First-principles data

Formula; Symmetry; Case; Functional; Remark; Result; expt.
orthorhombic Au2GeSe3; Cmc2_1; -; HSE06+D3(BJ); -; calculated lowest direct band-gap energy E_dir 1.887 eV; -
ReO3; P6/mmm; -; r2SCAN; -; "electronic DOS in a window of about ±0.2 eV centered on the Fermi energy 0.192 states/eV per atom; average Fermi velocity 7.595 10⁵ m/s"; -
monoclinic ordered In0.125Ga0.125Al0.75As; Cm; -; r²SCAN0; -; calculated lowest direct band-gap energy E_dir 2.816 eV; -
copper(II) molybdate-III; P-1; -2% biaxial strain parallel to (001); MACE-MPA-0 (machine-learned potential); -; "strain energy per atom 4.466 meV per atom; mean in-plane stress σ∥ (positive = tensile) -3.087 GPa"; -
monoclinic Pt2Mo2NbGe6; Cm; -; optB88-vdW; -; electronic DOS in a window of about ±0.4 eV centered on the Fermi energy 0.556 states/eV per atom; -
tetragonal ZnBa4O5; I4; -; PBEsol; -; V/N 19 Å3/atom; -
BiNi2GaO6; R3; -; HSEsol; -; calculated electronic band gap 1.1 eV; -
trigonal Bi2Pb7; P-31m; -0.8% biaxial strain parallel to (0001); PET-OMAD-S (machine-learned potential); -; V/N 30 Å3/atom; -
tetragonal iron(III) antimonate; I4_1md; AFM, alternating (001) planes; LDA; -; maximum atom-resolved spin moment 3.694 μ_B; -
orthorhombic ordered CaAl1.5Ga2.5; C222; -; HSE06; doubtful: it includes the strain energy of another functional's geometry; E_f -0.4 eV per atom; -
cubic AlFeCo2; Fm-3m; +2.4% biaxial strain parallel to (110); r2SCAN; -; V/N 12 Å3/atom; -
orthorhombic PdBaS2O; Cmcm; -; MACE-MPA-0 (machine-learned potential); -; E_f -1.1 eV per atom; -
Sc8AsP3Sb4; I4/mmm; -; vdW-DF-C09; -; calculated electronic band gap 0.0 eV; -
cubic ZnGaSc2; Fm-3m; -; LDA; without LO-TO splitting; top zone-centre optical mode 251 cm-1; -
W2MoSiC4; P3m1; P3m1 order with 40% unlike pairs; PBEsol+DMFT; -; "maximum PM-phase persistent d-shell moment 0.220 μ_B; largest unscreened (instantaneous) d-shell local moment 1.753 μ_B; mass enhancement m*/m 1.070"; -
monoclinic bromine; C2/m; at 6 gigapascals; r²SCAN+rVV10; -; V/N 25 Å3/atom; Br (Cmce) at ambient pressure: volume 32.57 Å³/atom (123 K, diffraction)
Ni2AgS4; P2/m; -1.6% biaxial strain in the (001) plane; r2SCAN; -; V/N 17 Å3/atom; -
KVF2Cl2; P4/mmm; -; MACE-MPA-0 (machine-learned potential); -; bulk modulus K 46 GPa; -
rhombohedral Ba3SiS4O; R3m; -; PBEsol+SOC; -; V/N 27 Å3/atom; -
triclinic Ga3ScLa4O12; P-1; -; B1WC; -; calculated electronic band gap 5.8 eV; -
Ag6CdGa; P4/mmm; -; HISS; -; electronic DOS in a window of about ±0.2 eV centered on the Fermi energy 0.276 states/eV per atom; -
orthorhombic Co2KF5; Imma; -; PBE+U; -; V/N 15 Å3/atom; -
orthorhombic Cu3Mg5; Cmmm; -; MACE-MPA-0 (machine-learned potential); -; bulk modulus K 54 GPa; -
Mn3Ga; Pm-3m; -; LDA; -; calculated electronic band gap 0.0 eV; Mn3Ga (tetragonal DO22, I4/mmm): band gap 0 eV (a metal, no gap)